Calculated properties

B33 ZrNi (Cmcm) was studied in PET-MAD-S 1.6 (machine-learned potential), where its volume equals 17 Å3/atom. Experiment gives it a volume of 16.65 Å³/atom (diffraction).
Ca2Ta2O7 (Fd-3m) (+1.5% biaxial strain in the (111) plane, other dimensions held) was studied in CHGNet 0.3.0 (machine-learned potential), where its elastic strain energy equals 6.118 meV per atom and its average in-plane stress (σ_xx + σ_yy)/2 (tensile > 0) equals 4.726 GPa.
gallium phosphide (R-3m) was studied in PW91, where its volume equals 21 Å3/atom. In experiments on GaP (F-43m), the volume is 20.24 Å³/atom (diffraction).
Within PET-MAD-S 1.6+D3(BJ) (machine-learned potential), indium arsenide is found to have a volume of 28 Å3/atom. Experimentally, InAs (F-43m) has a volume of 27.79 Å³/atom (diffraction).